Calculated properties

Formula; Space group; Case; observed; Theory; Remark; Result
CrTe2; Pnnm; +1% biaxial strain in the (001) plane; unstrained CrTe2 (P-3m1): saturation moment per atom = 0.7 μB (magnetisation); PBEsol; not the ground state; magnetization M 0.00 Bohr magnetons per atom
orthorhombic SnSi5Ge6; #21; -; -; PET-OMat-S (machine-learned potential); without LO-TO splitting; top zone-centre optical mode 387 cm^-1
tetragonal Fe4IrCoSi2; #115; -; -; TM; -; computed band gap Eg 0.00 eV
monoclinic CH7N7O4; #7; -3% biaxial strain parallel to (001), zero out-of-plane strain; -; rVV10; -; conduction-band effective mass 4.57 m_e